First-principles data

YFe3 [R-3m] by vdW-DF-cx → DOS within ~0.4 eV of EF 1.071 states/eV per atom, spin polarization P close to the Fermi level -12.61 %, maximum local spin moment 1.912 μ_B [experimental value: ordered moment = 1.77 μB (polycrystal, for Fe, 2 K, mean over Fe sites)]